Calculated properties

| formula | space group | case | theory | remark | result | measured |
|---|---|---|---|---|---|---|
| Ag<sub>2</sub>Se | No. 225 | - | PW91 | - | ΔH<sub>f</sub> -0.02 eV per atom | Ag2Se (α (naumannite), P212121): formation enthalpy = -42.73 kJ/mol, or -0.1476 eV/atom (solid-state EMF cell) |
| Si<sub>4</sub>TiV | No. 22 | - | LDA | - | cell volume per atom 12.9 A^3/atom | - |
| CaO<sub>2</sub>Zn | No. 156 | - | LDA | without LO-TO splitting | highest-frequency Γ mode without LO–TO splitting 542 cm⁻¹ | - |
| ordered AlTe<sub>0.5</sub>Se<sub>0.5</sub> | No. 160 | - | PBE+D3(BJ) | - | ΔH<sub>f</sub> -0.44 eV per atom | - |
| FeNbO<sub>6</sub>Sn<sub>2</sub> | No. 25 | +1.6% uniaxial strain along [010], other dimensions held | rev-vdW-DF2 | - | mean nearest-neighbour distance 1.967 Å; minimum first-shell distance around Sn 2.216 Å; distance from Sn to its farthest first-shell neighbor 2.682 Å | - |
| MoReS<sub>4</sub> | - | two-dimensional structure, on the lattice of ReMoSe4 | PBEsol | - | mean nearest-neighbour distance 2.380 Å; geometric thickness (center to center of the outermost atoms) 3.110 Å; mean S-site bond distance (CN = 3) 2.399 Å | - |
| C<sub>3</sub>GePb<sub>4</sub> | No. 156 | - | r²SCAN | - | near-Fermi-level density of states (DOS, window half-width ≈ 0.2 eV) 0.253 states/eV per atom | - |
| ordered LaTa<sub>0.5</sub>Nb<sub>0.5</sub>O<sub>4</sub> | No. 3 | - | r²SCAN | - | D<sub>calc</sub> 6.823 g/cm3; mean nearest-neighbour distance 2.001 Å; unit cell dimension a 5.310 Å; lattice parameter b 5.711 Å; c 5.488 Å; lattice parameter β (conventional cell) 96.28 deg | - |
| ordered Mg<sub>0.5</sub>Zn<sub>0.5</sub>Se | No. 8 | +0.8% biaxial strain in the (100) plane | r²SCAN | - | orientationally averaged effective hole mass (harmonic average) 0.541 m0; E(ε) − E(0) 0.833 meV per atom; average in-plane stress (tensile positive) 0.725 GPa | - |
| ordered Ge<sub>0.375</sub>Si<sub>0.625</sub> | No. 156 | - | PET-OMat-S (machine-learned potential) | - | ΔH<sub>f</sub> 0.03 eV per atom | - |
| BrGe<sub>2</sub>P | - | two-dimensional structure, +2.4% biaxial strain in its plane | PBEsol | - | electron affinity χ 4.67 eV | - |
| BrLi | No. 194 | -1% biaxial strain in the (10-10) plane | PBE | without LO-TO splitting | highest-frequency Γ mode without LO–TO splitting 388 cm⁻¹ | BrLi (Fm-3m): highest zone-centre phonon = 170 cm⁻¹ (film, far-infrared transmission) |
| Sn2GeC | P3m1 | - | PBE | - | ΔH<sub>f</sub> 0.66 eV per atom | - |
| CaCoO<sub>2</sub> | No. 123 | +1.6% uniaxial strain along [100] | PBE | - | c 3.227 Å; D<sub>calc</sub> 4.591 g/cm3; mean nearest-neighbour distance 2.053 Å; minimum first-shell distance around Ca 2.487 Å; distance from Ca to its farthest first-shell neighbor 2.523 Å; average Poisson strain -0.562 % | - |
| Ag<sub>4</sub>HfS<sub>2</sub>Se<sub>2</sub> | No. 113 | - | SevenNet-0 (machine-learned potential) | - | elastic constant C<sub>44</sub> 4.86 GPa | - |
| Ge<sub>3</sub>Si<sub>2</sub>Sn | No. 119 | - | PBEsol | - | lowest Γ-point phonon frequency excluding acoustic modes (imaginary reported as negative) 60.29 cm⁻¹ | - |
| ordered Hf<sub>0.5</sub>Ti<sub>0.5</sub>O<sub>2</sub> | No. 115 | at 3 GPa | PBE | doubtful | orientationally averaged effective hole mass (harmonic average) 1.200 m0 | - |
| Zr4AlPb | P-6m2 | - | PBEsol | - | cell volume per atom 21.1 A^3/atom | - |
| Cl<sub>6</sub>LuY | No. 5 | +1% uniaxial strain along [100] | LDA | - | calculated direct band gap 4.555 eV | - |
| GeHfO<sub>4</sub> | No. 65 | - | PBE | - | cell volume per atom 11.4 A^3/atom | GeHfO4 (I41/a): volume = 10.34 Å³/atom (diffraction) |
| zinc blende AlAs | - | +4.5% shear strain between [001] and [110] | GW (G0W0@PBE) | - | calculated E<sub>g</sub> 1.85 eV | unstrained AlAs (F-43m): band gap = 2.2 eV (298 K) |
| La2CoCuSb4 | P-4m2 | +1.5% biaxial strain in the (001) plane | LDA | doubtful | maximum atom-resolved spin moment 0.319 Bohr magnetons | - |
| IrNiGeSi | Pmn21 | - | PBEsol | - | ΔH<sub>f</sub> -0.52 eV per atom | - |
| Bi<sub>2</sub>CaMg<sub>2</sub> | No. 164 | - | GW (G0W0@PBE) | - | calculated direct band gap 0.962 eV | - |
| Sc3B5N8 | P3m1 | - | r²SCAN | - | near-Fermi-level density of states (DOS, window half-width ≈ 0.4 eV) 0.254 states/eV per atom | - |
| ordered Hf<sub>0.25</sub>Zr<sub>0.75</sub>O<sub>2</sub> | No. 25 | - | PBE | - | calculated E<sub>g</sub> 4.19 eV | - |
| S<sub>2</sub>W | - | two-dimensional structure | PBE | - | calculated E<sub>g</sub> 1.83 eV | - |
| In4SeS3 | P1 | - | r2SCAN+D3(BJ) | - | distance from Se to its farthest first-shell neighbor 2.687 Å | - |
| ordered SnS<sub>0.5</sub>Se<sub>0.25</sub>Te<sub>0.25</sub> | No. 47 | on the lattice of Cd4S2SeTe | PBEsol | - | mean nearest-neighbour distance 2.778 Å; mean Sn-site bond distance (CN = 6) 2.809 Å | - |
| CdPbSeTe | No. 160 | +1.6% uniaxial strain along [0001] | LDA | - | E(ε) − E(0) 1.040 meV per atom; axial stress under uniaxial loading (tensile positive) 0.781 GPa | - |
| Cd<sub>2</sub>S<sub>3</sub>Te<sub>3</sub>Zn<sub>4</sub> | No. 8 | +3% biaxial strain in the (001) plane, other dimensions held | r2SCAN+D3(BJ)-ATM | - | calculated direct band gap 0.936 eV | - |
| NiPt | R-3m | no spin | SCAN | doubtful | near-Fermi-level density of states (DOS, window half-width ≈ 0.4 eV) 1.537 states/eV per atom | - |